Simulation summary

| Compound | Space group | Case | expt. | Theory | Atomic volume [Å³/atom] |
|---|---|---|---|---|---|
| RbAu2PSe4 | I222, No. 23 | +0.75% isotropic strain within the (001) plane | - | r²SCAN | 29.9 |
| LaScOS2 | P4/nmm, No. 129 | - | - | vdW-DF-cx | 19.8 |
| K2LiAg3V2O8 | P-4, No. 81 | -2% isotropic strain within the (001) plane | - | PET-OMat-S+D3(BJ) (machine-learned potential) | 14.8 |
| Pd5GaP | P4/mmm | - | - | SCAN+rVV10 | 14.5 |
| vacancy-ordered double perovskite Cs2TeBr6 | - | - | volume 35.85 Å³/atom (diffraction) | r²SCAN | 37.7 |
| Y2Ga2Ge2N | I4/mmm, No. 139 | - | - | PET-OMAD-S (machine-learned potential) | 18.2 |
| SrRhCoSnSi | Imm2, No. 44 | - | - | SevenNet-0 (machine-learned potential) | 20.0 |
| Ca3CoNb2O9 | P-3m1, No. 164 | - | - | GGA-PBEsol | 12.1 |